Simulation summary

When ordered Sn$_{1.5}$Ge$_{1.5}$N$_{4}$ (space group R3, No. 146) is calculated with HSE06@PBE, the calculated band gap is 1.84 eV.

When Ni$_{3}$Pt$_{2}$ (space group I4/mmm, No. 139) is calculated with DFT-PBE, the electronic density of states near the Fermi level (within about 0.2 eV) is 1.614 states/eV per atom, the spin polarization P close to the Fermi level is -65.31 % and the maximum spin magnetic moment on a single atom is 0.768 μB.

We ran DFT (LDA) on Ag$_{2}$GeS$_{3}$ (space group Cc, No. 9) (remark: doubtful: the gap is so narrow that the bands may be inverted) and found that its direction-averaged hole mass m$_{h}$ (harmonic mean) is 0.199 m_e.

Experimentally, unstrained NiSi2 (Fm-3m) has a density of 4.8 g/cm³ (300 K). We ran DFT-PBE on fluorite-type nickel disilicide (-0.75% uniaxial strain along [110]) and found that its crystallographic density D$_{x}$ is 4.740 g cm⁻³, its average nearest-neighbor distance is 2.353 angstrom, its distance from silicon to the closest atom in its first coordination shell is 2.353 angstrom, its longest Si bond length in the first coordination shell is 2.358 angstrom and its mean transverse strain ε$_{trans}$ is 0.272 %.

In experiments on MgGeN2 (Pna21), the band gap is 4.28 eV (film, optical transmittance). When magnesium germanium nitride (space group R-3m, No. 166) (-2% biaxial strain in the (0001) plane) is calculated with DFT-r2SCAN, the calculated direct gap E$_{g}$,dir is 3.711 eV.

In the lab, unstrained ZnO (P63mc) shows a shear modulus of 45.6 GPa (ceramic, pore-free) and a Poisson's ratio of 0.34. In the lab, unstrained ZnO (hexagonal, P63mc) shows a Young's modulus of 122 GPa (293 K, polycrystal average from single-crystal data). When zinc oxide (space group R-3m, No. 166) (on the lattice of NiO) is calculated with SevenNet-l3i5 (machine-learned potential), the Hill-averaged shear modulus G$_{H}$ is 79.24 GPa, the Young's modulus (Voigt–Reuss–Hill average) is 214.4 GPa, the elastic stiffness constant C$_{11}$ is 355.8 GPa, the elastic stiffness constant C$_{12}$ is 185.8 GPa, the elastic stiffness constant C$_{44}$ is 75.59 GPa and the ν$_{H}$ is 0.353.

We ran DFT-PBE on Cd$_{7}$S$_{3}$Se$_{2}$Te$_{2}$ (space group Imm2, No. 44) (+1% biaxial strain in the (010) plane, other dimensions held) and found that its direction-averaged hole mass m$_{h}$ (harmonic mean) is 0.149 m_e, its elastic strain energy is 1.357 meV atom⁻¹ and its mean in-plane stress σ$_{∥}$ (positive = tensile) is 0.965 GPa.

When GaCrO$_{3}$ (space group R32, No. 155) (+2.25% biaxial strain in the (0001) plane, other dimensions held) is calculated with DFT-PBEsol, the maximum spin magnetic moment on a single atom is 2.679 μB, the elastic strain energy is 15.12 meV atom⁻¹ and the mean in-plane stress σ$_{∥}$ (positive = tensile) is 11.17 GPa.

When ordered Si$_{1.5}$Sn$_{0.5}$C (space group P3m1, No. 156) (+2.4% biaxial strain in the (0001) plane) is calculated with DFT-PBE, the strain component in the direction normal to (0001) is -0.749 %.

When Ga$_{3}$PAs$_{2}$ (space group Imm2, No. 44) (+2.25% shear strain between [010] and [100]) is calculated with HSE06@PBE, the calculated direct gap E$_{g}$,dir is 1.663 eV.

When AlIn$_{2}$YN$_{4}$ (space group I4/mmm, No. 139) is calculated with DFT-PBE, the incompressibility is 166 GPa.

We ran DFT-PBEsol on Al$_{6}$P$_{3}$As$_{2}$Sb (space group Cm, No. 8) (remark: doubtful: it relaxed to a cell whose proportions differ from the given one's by over 8%) and found that its enthalpy of formation is -0.42 eV per atom.

When a two-dimensional crystal of palladium(II) bromide (on the lattice of NiBr2) is calculated with DFT (LDA), the work function Φ is 5.32 eV.

When a two-dimensional crystal of Au$_{2}$ZnSiS$_{4}$ is calculated with DFT-PBE, the calculated direct gap E$_{g}$,dir is 1.673 eV.

When WZr$_{2}$HfN$_{4}$ (space group P3m1, No. 156) (at 4.5 GPa) is calculated with DFT-PBEsol, the electronic density of states near the Fermi level (within about 0.2 eV) is 0.437 states/eV per atom.

We ran r²SCAN+D3(BJ) on antimony triiodide (space group P6$_{3}$, No. 173) (-1.2% uniaxial strain along [11-20]) and found that its effective mass of electrons is 0.48 m_e.

When CuCo$_{8}$NbTi$_{2}$ (space group Pmm2, No. 25) (-2% biaxial strain in the (001) plane) is calculated with MACE-MPA-0 (machine-learned potential), the mean atomic volume is 12.2 A^3/atom.

We ran DFT-PBE on Ni2NBr (space group P-4m2) and found that its electronic density of states near the Fermi level (within about 0.2 eV) is 0.726 states/eV per atom and its ⟨v$_{F}$⟩ is 2.278 10⁵ m/s.

When NiCoV$_{2}$Si$_{8}$ (space group R3m, No. 160) (-1% biaxial strain in the (0001) plane) is calculated with DFT-PBEsol, the calculated band gap is 0.00 eV.

When ordered Cd$_{0.625}$Hg$_{0.375}$Te (space group Cm, No. 8) is calculated with PBE+D3, the enthalpy of formation is -0.27 eV per atom.

We ran SevenNet-0+D3(BJ) (machine-learned potential) on MgSnN2 (space group R3m) (+3% uniaxial strain along [0001]) and found that its mean atomic volume is 14.4 A^3/atom.

When FeMnSc$_{2}$O$_{6}$ (space group Fm-3m, No. 225) is calculated with DFT-PBE, the electronic density of states near the Fermi level (within about 0.2 eV) is 0.468 states/eV per atom, the spin polarization P close to the Fermi level is -40.43 % and the maximum spin magnetic moment on a single atom is 2.842 μB.

When Cr$_{2}$SrSi$_{2}$O$_{8}$ (space group P-3c1, No. 165) is calculated with DFT-r2SCAN, the maximum spin magnetic moment on a single atom is 2.800 μB.

We ran DFT-r2SCAN on ordered Sr$_{0.5}$Ca$_{0.5}$O (space group R-3m, No. 166) (at 6 GPa) and found that its mean atomic volume is 14.7 A^3/atom.